Simulation summary

* C1 Co1 Mn1 Si1 Sm1 in Cmc2$_{1}$, #36: PBEsol+DMFT at 600 K with a fixed double counting, paramagnetic (remark: 4f levels left out; 4f moments left out) paramagnet's gap by DMFT 0.0 eV, mass enhancement by DMFT 2.1, electronic heat capacity coefficient γ by DMFT, per formula unit 28.6 mJ/(mol K²), instantaneous local moment by DMFT 2.30 μB, lasting local moment by DMFT 1.2 μB
* As1 Mn2 Te1 Tl1 in P4/nmm, #129: HSE computed band gap 0.5 eV
* Br6 Hg1 Pb3 in P2$_{1}$/m, #11: r²SCAN volume 33 Å³ per atom
* I1 S1 Tc1 in I$\bar{4}$m2, #119: r²SCAN+rVV10 magnetic moment 0.0 μB per atom
* Be2 Li10 O7 in P$\bar{1}$, #2: GGA-PBE volume 9 Å³ per atom
* EuMg2Sb2 in P-3m1: r²SCAN largest atomic moment 6.93 μB, magnetisation 0.00 T, lead of parallel spins over the best other order -1 meV per magnetic atom; vs observed: saturation moment per atom 1.4 μB (trigonal CaAl2Si2-type, single crystal, in a saturating field, 1.8 K, isothermal magnetization up to 5.5 T)
* C1 N1 V3 in C2/m, #12: r²SCAN density 5.98 g/cm³, energy above competing phases 38 meV/atom, cohesive energy 6.17 eV/atom, states at Fermi level 0.57 per eV per atom
* Ba2SnOS3 in P21/m: HSE computed least direct gap 3.60 eV
* Ba1 Cr1 Se2 in Pnma, #62: GGA-PBE density 4.99 g/cm³, energy above competing phases 81 meV/atom, cohesive energy 3.99 eV/atom
* Ge1 Pt1 Th1 in P6$_{3}$mc, #186: GGA-PBEsol volume 21 Å³ per atom
* AlSi4C4N in I-4: r²SCANh computed least direct gap 2.84 eV, density 3.24 g/cm³, energy above competing phases 148 meV/atom
* Ba3 Co4 O12 Sr1 in Pmm2, #25: r²SCAN+U formation energy -1.9 eV per atom
* Ag1 Au1 F4 in P4/mcc, #124: HSE computed least direct gap 3.16 eV, density 6.30 g/cm³, energy above competing phases 52 meV/atom
* Bi1 S4 Sn1 Tl1 in Pmma, #51: HSE computed band gap 1.6 eV
* Ba1 Na5 Sb3 in P4/mmm, #123: r²SCAN+rVV10 formation energy -0.7 eV per atom
* Ba1 C1 O3 in I4$_{1}$, #80: HSE computed least direct gap 5.41 eV, density 4.30 g/cm³; vs observed: Ba1 C1 O3 (witherite, Pnma): density 4.29 g/cm³ (specific gravity)
* Cr3 F8 in P$\bar{1}$, #2: r²SCAN+U density 3.40 g/cm³
* Co1 Sn2 in I4/mcm, #140: r²SCAN volume 18 Å³ per atom; vs observed: volume 18.42 Å³/atom (diffraction)
* Fe6 H2 In1 Zn1 in P$\bar{6}$m2, #187: r²SCAN density 7.95 g/cm³, energy above competing phases 83 meV/atom, cohesive energy 3.58 eV/atom, states at Fermi level 0.40 per eV per atom
* Cr2 O4 Si1 in Fddd, #70: r²SCAN+rVV10 volume 11 Å³ per atom; vs observed: volume 10.89 Å³/atom (diffraction)
* Au2 Mn2 Sb1 Sn1 in P$\bar{4}$m2, #115: r²SCAN volume 22 Å³ per atom
* Al1 C2 Cs1 O6 in C2, #5: GGA-PBE formation energy -1.9 eV per atom
* B4 Mn3 Mo1 in Pm, #6: r²SCAN density 6.93 g/cm³, energy above competing phases 32 meV/atom, cohesive energy 5.46 eV/atom, states at Fermi level 0.33 per eV per atom
* barite-type CaSO$_{4}$ in Pnma, #62: r²SCAN formation energy -2.3 eV per atom; vs observed: CaSO4 (Cmcm): formation enthalpy -1432.7 kJ/mol (298 K)
* Gd2 Ge2 Ni1 in C2/m, #12: r²SCAN density 8.53 g/cm³, energy above competing phases -10 meV/atom, cohesive energy 4.94 eV/atom, states at Fermi level 0.49 per eV per atom
* Cl4 H1 N1 in P$\bar{1}$, #2: HSE06+D3 computed least direct gap 4.00 eV, density 2.00 g/cm³
* Co3 N1 Sb1 in Fd$\bar{3}$m, #227: GGA-PBEsol volume 12 Å³ per atom
* C1 Co3 Sc1 in Pm$\bar{3}$m, #221: r²SCAN bulk modulus 174 GPa
* B2 Fe1 O6 Y1 in R32, #155: r²SCAN+U volume 10 Å³ per atom
* Al1 Cl4 Cu1 in P$\bar{4}$2c, #112: r²SCAN shear modulus 8 GPa, Young's modulus 20 GPa
* Be5 Zn1 Zr3 in Amm2, #38: r²SCAN magnetic moment 0.0 μB per atom
* (H$_{3}$O)Br·H$_{2}$O in Cm, #8: r²SCAN+rVV10 density 2.31 g/cm³, energy above competing phases 5 meV/atom, cohesive energy 3.28 eV/atom; vs observed: HBr(H2O)2 (solid, P21/c): density 2.11 g/cm³ (258 K)